Within LDA, luzonite-type In₃GaAs₄ (P-43m) (-1.5% uniaxial strain along [110]) is found to have a strain energy per atom of 1.300 meV/atom and a uniaxial stress (+ tensile, − compressive) of -1.161 GPa.
Within HSE06@PBE, GaLuO₃ (Cm) (remark: doubtful: the cells may differ in a second way, such as a distortion that only some of them made, so their differences needn't come from the stated change) is found to have a theoretical bandgap energy of 4.27 eV.
Within GGA-PBE, LiMn₂S₄ (Fd-3m) (-2.25% uniaxial strain along [110]) is found to have a largest atomic spin magnetic moment of 2.460 μB, a strain energy per atom of 1.972 meV/atom and a uniaxial stress (+ tensile, − compressive) of -1.712 GPa.
WSeS (Cm) (-1% biaxial strain in the (001) plane) was studied in GFN1-xTB (tight binding), where its strain energy per atom equals 2.526 meV/atom and its avg. in-plane stress (+ = tension) equals -2.303 GPa.
Within EAM (force field), Ti₃MoAl₈ (Amm2) (+0.75% uniaxial strain along [100]) is found to have a V/N of 17.1 Å^3/atom.
Within PBE0@PBE, MgSnO3 (R32) (on the lattice of CdSnO3) is found to have a theoretical bandgap energy of 3.69 eV. When MgSnO3 (phase not stated) is measured, the optical gap is 3.38 eV (film, direct allowed, spray-deposited from 1:1 Mg:Sn solution, annealed at 500 C, Tauc plot).
Within LDA, ZrSiC₂ (R3m) (remark: doubtful) is found to have a relative permittivity ε_r (electronic contribution, averaged over directions) of 14.84 and a n_∞ (orientational average) of 3.853.
Within vdW-DF-cx, fcc calcium (at 4 GPa) is found to have a theoretical bandgap energy of 0.00 eV. As measured, Ca (fcc, Fm-3m) at ambient pressure has a band gap of 0 eV (a metal, no gap).
Within r²SCAN, Ge3Sn (P2/m) is found to have a min. optical phonon freq. at Γ (imag. as negative) of 41.43 cm^-1.
Within Tersoff (force field), zinc-blende SiGe (+2% uniaxial strain along [111]) (remark: without LO-TO splitting) is found to have a highest optical phonon frequency at Γ of 443 cm^-1. In experiments on Si0.5Ge0.5 (diamond-type random alloy, Fd-3m), the highest zone-centre phonon is 490 cm⁻¹ (film, 300 K, Raman scattering).
Within r²SCAN, Si4GeSn3 (Cm) (-1.5% biaxial strain in the (001) plane) is found to have a lattice parameter a of 13.73 Å, a lattice constant b of 4.076 Å, a lattice parameter c of 7.270 Å, a density of 4.475 g/cc, a mean nearest-neighbour (NN) spacing of 2.479 Å and a smallest first-neighbour distance of tin of 2.547 Å.
sodium chromite (C2/m) was studied in r2SCAN+rVV10, where its total magnetic moment per atom equals 0.00 μ_B/atom.